Computed values

Compound & Symmetry & System & Method & Result & observed \\
\hline
L10 iron platinum & - & under biaxial strain of -0.5% in the (001) plane & r²SCAN & electronic density of states near the Fermi level (within about 0.2 eV) 0.605 states/eV per atom; avg. Fermi velocity vF 5.516 10⁵ m/s; DOS spin polarization near EF -54.60 %; largest local spin magnetic moment μ_spin 3.233 μB; strain-induced change in total energy 0.683 meV/atom; mean in-plane stress σ∥ (positive = tensile) -1.374 GPa & FePt (P4/mmm): ordered moment = 2.8 μB (for Fe, by neutron diffraction, on a bulk sample) \\
CuSnF6 & R-3, no. 148 & uniaxial strain ∥ [0001]: -2% & PBE & electronic density of states near the Fermi level (within about 0.2 eV) 0.505 states/eV per atom; DOS spin polarization near EF -100 %; largest local spin magnetic moment μ_spin 0.757 μB & - \\
PdAu & R-3m, no. 166 & ε_biax = +1% in the (0001) plane, all other strains zero & PBE & electronic density of states near the Fermi level (within about 0.2 eV) 0.644 states/eV per atom; avg. Fermi velocity vF 5.106 10⁵ m/s & - \\
CaF2-type cobalt disilicide & - & - & PBE & electronic density of states near the Fermi level (within about 0.2 eV) 0.351 states/eV per atom; avg. Fermi velocity vF 7.369 10⁵ m/s & - \\
Co2PtNi2 & R-3m, no. 166 & under biaxial strain of -0.8% in the (0001) plane & PBE & electronic density of states near the Fermi level (within about 0.2 eV) 1.170 states/eV per atom; DOS spin polarization near EF -72.64 %; largest local spin magnetic moment μ_spin 1.821 μB & - \\
ZnRuP2 & R3m, no. 160 & at the lattice parameters of CdRuP2 & PBEsol & electronic density of states near the Fermi level (within about 0.2 eV) 0.765 states/eV per atom; avg. Fermi velocity vF 3.603 10⁵ m/s & - \\
Hf2CuAl3 & Cm, no. 8 & under biaxial strain of -3% in the (001) plane & LDA & electronic density of states near the Fermi level (within about 0.2 eV) 0.405 states/eV per atom & - \\
Nb4CN3 & Imm2, no. 44 & uniaxial strain ∥ [010]: +1.2% & PBEsol & electronic density of states near the Fermi level (within about 0.2 eV) 0.391 states/eV per atom; strain-induced change in total energy 3.540 meV/atom; uniaxial normal stress (compression negative) 8.941 GPa & - \\
MoWO5 & I4mm, no. 107 & P = 15 GPa & PBE & electronic density of states near the Fermi level (within about 0.2 eV) 0.436 states/eV per atom & - \\
PtCu & Cmmm & at 12 GPa & PBE & electronic density of states near the Fermi level (within about 0.2 eV) 0.434 states/eV per atom; avg. Fermi velocity vF 7.659 10⁵ m/s; enthalpy difference with respect to the CsCl-type structure 19.94 meV/atom & - \\
Sr2SnNbO6 & P4/mmm, no. 123 & - & optB88-vdW & electronic density of states near the Fermi level (within about 0.2 eV) 0.307 states/eV per atom & - \\
Cd3Se2Te & P-3m1, no. 164 & - & r2SCAN+D3(BJ) & electronic density of states near the Fermi level (within about 0.2 eV) 0.167 states/eV per atom & - \\